{"formula": "rock-salt CaO", "sg": "Fm-3m", "xc": "DFT-r2SCAN", "temperature of fusion (T_fus) [K]": 3007, "measured": "melting point = 3174 K (NaCl type, solar furnace)"}
{"formula": "rock-salt NaF", "case": "at a pressure of 9 GPa", "xc": "DFT-r2SCAN", "temperature of fusion (T_fus) [K]": 1932, "measured": "NaF (Fm-3m) at ambient pressure: melting point = 1265 K"}
{"formula": "NaCl-type BaS", "case": "at a pressure of 2 GPa", "xc": "DFT-r2SCAN", "temperature of fusion (T_fus) [K]": 2648, "measured": "BaS (cubic, Fm-3m) at ambient pressure: melting point = 2473 K"}
{"formula": "B1 LiCl", "xc": "DFT-r2SCAN", "temperature of fusion (T_fus) [K]": 800.2, "measured": "melting point = 883 K (α)"}
{"formula": "B20 CoSi", "sg": "P213", "case": "at 8 GPa", "xc": "DFT-r2SCAN", "temperature of fusion (T_fus) [K]": 2214, "measured": "CoSi (B20, P213) at ambient pressure: melting point = 1460 °C"}
{"formula": "zinc-blende HgSe", "sg": "F-43m", "xc": "DFT-r2SCAN", "temperature of fusion (T_fus) [K]": 922.4, "measured": "melting point = 1070 K (sphalerite)"}
{"formula": "NaCl-type SrO", "xc": "DFT-r2SCAN", "temperature of fusion (T_fus) [K]": 2623, "measured": "melting point = 2665 °C (B1)"}
{"formula": "zinc-blende ZnSe", "sg": "F-43m", "xc": "DFT-r2SCAN", "temperature of fusion (T_fus) [K]": 1602, "measured": "melting point = 1790 K (approximate)"}
{"formula": "rock-salt BaSe", "sg": "Fm-3m", "xc": "DFT-PBEsol", "temperature of fusion (T_fus) [K]": 2073, "measured": "melting point = 1830 °C"}
{"formula": "Cu2HgSnS4", "sg": "I-42m", "xc": "DFT-PBEsol", "temperature of fusion (T_fus) [K]": 861.8, "measured": "melting point = 849 °C (tetragonal, congruent)"}
{"formula": "CoB", "sg": "Pnma", "case": "at a pressure of 10 GPa", "xc": "DFT-r2SCAN", "temperature of fusion (T_fus) [K]": 2050, "measured": "CoB (FeB type, Pnma) at ambient pressure: melting point = 1500 °C"}
{"formula": "CsCl-type IrAl", "xc": "DFT-r2SCAN", "temperature of fusion (T_fus) [K]": 2650, "Voigt-Reuss-Hill Poisson ratio ν_VRH": 0.310, "longitudinal wave velocity of the polycrystalline aggregate [km/s]": 5.437, "polycrystalline transverse sound velocity [km/s]": 2.851, "θD from the mean sound velocity [K]": 399.5, "measured": "melting point = 2393 K (phase-diagram study by thermal analysis)"}
{"formula": "CsCl-type CsBr", "sg": "Pm-3m", "case": "at 6 GPa", "xc": "DFT-r2SCAN", "temperature of fusion (T_fus) [K]": 2264, "measured": "CsBr (simple cubic, Pm-3m) at ambient pressure: melting point = 636 °C"}
{"formula": "rock-salt RbBr", "sg": "Fm-3m", "case": "at a pressure of 1 GPa", "xc": "DFT-r2SCAN", "temperature of fusion (T_fus) [K]": 1028, "measured": "RbBr (face-centred cubic, Fm-3m) at ambient pressure: melting point = 693 °C, or 966 K"}
{"formula": "Tl3AsSe3", "sg": "R3m", "case": "at a pressure of 2 GPa", "xc": "DFT-r2SCAN", "temperature of fusion (T_fus) [K]": 733.1, "measured": "Tl3AsSe3 (R3m) at ambient pressure: melting point = 584 K"}
{"formula": "MgO", "xc": "DFT-r2SCAN", "temperature of fusion (T_fus) [K]": 3125, "measured": "melting point = 2800 °C (approximate)"}
{"formula": "rock-salt PbSe", "sg": "Fm-3m", "case": "at 1.5 GPa", "xc": "DFT-PBEsol", "temperature of fusion (T_fus) [K]": 1384, "measured": "PbSe (Fm-3m) at ambient pressure: melting point = 1355 K"}
{"formula": "B1 AgCl", "xc": "DFT-r2SCAN", "temperature of fusion (T_fus) [K]": 503.9, "measured": "melting point = 458 °C (NaCl type, single crystal)"}
{"formula": "rock-salt CsCl", "sg": "Fm-3m", "case": "at 2 GPa", "xc": "DFT-r2SCAN", "temperature of fusion (T_fus) [K]": 941.6, "measured": "CsCl (β, NaCl type, Fm-3m) at ambient pressure: melting point = 646 °C"}
{"formula": "FeSi-type PtAl", "case": "at a pressure of 9 GPa", "xc": "DFT-r2SCAN", "temperature of fusion (T_fus) [K]": 2053, "measured": "PtAl (P213) at ambient pressure: melting point = 1827 K"}
{"formula": "chalcopyrite AgInS2", "sg": "I-42d", "xc": "DFT-r2SCAN", "temperature of fusion (T_fus) [K]": 1204, "measured": "melting point = 850 °C (chalcopyrite)"}
{"formula": "wurtzite CdTe", "sg": "P63mc", "xc": "DFT-r2SCAN", "temperature of fusion (T_fus) [K]": 1297, "measured": "CdTe (cubic, F-43m): melting point = 1098 °C"}
{"formula": "InBr", "sg": "Cmcm", "case": "at a pressure of 1.5 GPa", "xc": "DFT-r2SCAN", "temperature of fusion (T_fus) [K]": 568.6, "measured": "InBr (Cmcm) at ambient pressure: melting point = 563 K"}
{"formula": "InI", "sg": "Cmcm", "xc": "DFT-r2SCAN", "temperature of fusion (T_fus) [K]": 487.8, "measured": "melting point = 638 K"}